Task: estimate the HSE06 result for SrCa2Ti2O7 in I4/mmm.
Answer: net magnetic moment μ 0.0 μ_B/atom

Q: What does r²SCAN+rVV10, against HSE06's band edges give for Se-site Bi in CdZn₄Te₄Se in Imm2, orthorhombic?
A: The acceptor level above the VBM is 0.73 eV and the deepest defect level measured from the nearest band edge is 0.73 eV.

Q: What does r²SCAN+U give for cobalt blue (CoAl₂O₄)?
A: The calculated E_g is 4.0 eV.
Experimentally, CoAl2O4 (Fd-3m) has a band gap of 3.9 eV (powder, nanostructure, diffuse reflectance).

Q: What does r²SCAN+U give for Li₄MnW₃O₁₂ in P1, triclinic?
A: The calculated density is 6.53 g/cm^3 and the formation energy with respect to competing phases is 69 meV/atom.

Q: What does r2SCAN give for the Rb₄AuO₄(112) surface in I4/m, tetragonal?
A: The surface energy is 0.3 J/m².

Q: What does r2SCAN give for KAu₃Tl₄ in P4/mmm, tetragonal?
A: The enthalpy of formation is -0.1 eV atom⁻¹.

Q: What does r²SCAN+rVV10 give for Tl₄V₂O₇ in P3̄m1, trigonal?
A: The enthalpy of formation is -1.9 eV atom⁻¹.

Task: estimate the the study of doping limits (r²SCAN, against HSE06's band edges) result for La3SbO7 in Cmcm.
Answer: p-type pinning energy relative to the VBM 1.11 eV